First-principles data

potassium tantalate (space group Pm-3m, cubic) by PET-OMat-S (machine-learned potential) => volume 13.1 Å³ per atom [experiment: volume = 12.69 Å³/atom (298 K, diffraction)]
L12 Ni3Sn (space group Pm-3m) by vdW-DF3-opt1 => volume 12.5 Å³ per atom [experiment: volume = 13.03 Å³/atom (diffraction)]
titanium nitride (space group P63/mmc, hexagonal), starting prototype: NiAs by GFN1-xTB (tight binding) => volume 9.7 Å³ per atom [experiment: TiN (Fm-3m): volume = 9.49 Å³/atom (diffraction)]
Hf2PtS4Se2 (space group P3m1) by r2SCAN+D3(BJ) => volume 22.1 Å³ per atom
B2 RuZr (space group Pm-3m, cubic) by GGA-PBEsol => volume 16.9 Å³ per atom [experiment: volume = 17.16 Å³/atom (diffraction)]
AgCNS (space group R3m) by DFT-LDA => volume 20.4 Å³ per atom [experiment: AgCNS (C2/c): volume = 18.00 Å³/atom (293 K, diffraction)]
Pb2CdS3 (space group P-3m1, trigonal) by DFT-LDA => volume 22.8 Å³ per atom
Ca2ZnO3 (space group Pnma) by r²SCAN => volume 12.5 Å³ per atom